First-principles data

Task: estimate the r²SCAN result for W3Ti5C8 [R-3m].
Answer: density 9.08 g/cm³, energy above competing phases 33 meV/atom, cohesive energy 7.44 eV/atom and states at Fermi level 0.18 per eV per atom

Task: estimate the HSE06 result for PtIrTaTiGe2 [Pmm2].
Answer: net magnetic moment 0.00 μB per atom

Task: estimate the r²SCAN result for Zn2SrN2 [P-3m1].
Answer: lattice thermal conductivity in its best direction at 300 K by the Boltzmann equation in r2SCAN 8.93 W/(m K)

Task: estimate the PBEsol result for the (107) face of AlTc3Mo2W [P4/mmm].
Answer: work function 4.82 eV

Task: estimate the r²SCAN result for Cr4Ga [R-3m].
Answer: formation energy -0.06 eV per atom

Q: What does r²SCAN give for Ni2CaSrH6 [Fm-3m]?
A: The density is 4.55 g/cm³, the energy above competing phases is 23 meV/atom, the cohesive energy is 3.19 eV/atom and the states at Fermi level is 0.19 per eV per atom.

Q: What does r²SCAN-L give for BaPdF4 [I4/mcm] (element: F)?
A: The change of ¹⁹F's mean shielding with volume is 2.77 ppm per % and the largest span of ¹⁹F's shielding is 541 ppm.

Task: estimate the r²SCAN result for Si3C4 [Pna21] (remark: without LO-TO splitting).
Answer: highest zone-center phonon frequency 1646 cm⁻¹

Task: estimate the r²SCAN+U, with HSE06's ε∞ result for NiTiO3 [R3c].
Answer: static dielectric constant 21.7
As measured, NiTiO3 (R-3) has a static permittivity of 14.83 (powder, 0 K, capacitance at 1 kHz).

Q: What does r²SCAN give for Ta4Hg3O12 [R3]?
A: The net magnetic moment is 0.00 μB per atom.

Q: What does r²SCAN+U give for CuLi2O3 [C2/m]?
A: The calculated band gap is 0.00 eV.

Task: estimate the HSE06+TS (on r²SCAN+rVV10's structures) result for BiOCl [P4/ncc] (scheme: MBD-FI, parts: layers).
Answer: exfoliation energy in HSE06+TS 9.9 meV/Å²